Computed values

Calculations on monoclinic CoPdTe<sub>4</sub> (space group #10) with PET-OMat-S (machine-learned potential) (remark: without LO-TO splitting) yield a highest optical phonon frequency at Γ of 232 cm^-1. With MACE-MPA-0 (machine-learned potential), we obtain for rhombohedral CuZn<sub>4</sub>O<sub>5</sub> (space group #160) (remark: without LO-TO splitting) a highest optical phonon frequency at Γ of 512 cm^-1. In the lab, BaSi2 (orthorhombic, Pnma) shows a highest zone-centre phonon of 486 cm⁻¹ (film, Raman microscopy). With r2SCAN+D3(BJ), we obtain for BaSi2 (space group P6/mmm) (remark: without LO-TO splitting) a highest optical phonon frequency at Γ of 433 cm^-1. Calculations on InGa3Sb4 (space group R3m) (at 4 GPa) with PET-OMat-S (machine-learned potential) (remark: without LO-TO splitting) yield a highest optical phonon frequency at Γ of 227 cm^-1. Calculations on a two-dimensional structure of CoBr<sub>2</sub> with r2SCAN+rVV10 (remark: not the ground state; doubtful; without LO-TO splitting) yield a highest optical phonon frequency at Γ of 214 cm^-1. With PBE+D3(BJ), we obtain for rhombohedral TeO<sub>3</sub> (space group #167) (remark: without LO-TO splitting) a highest optical phonon frequency at Γ of 650 cm^-1. Calculations on rhombohedral ZrSi<sub>3</sub>CGe<sub>3</sub> (space group #160) with GFN1-xTB (tight binding) (remark: doubtful: it relaxed to a cell whose proportions differ from the given one's by over 8%; without LO-TO splitting) yield a highest optical phonon frequency at Γ of 582 cm^-1. Calculations on tetragonal TlSbGe<sub>2</sub>N<sub>4</sub> (space group #82) with MACE-MPA-0 (machine-learned potential) (remark: without LO-TO splitting) yield a highest optical phonon frequency at Γ of 661 cm^-1.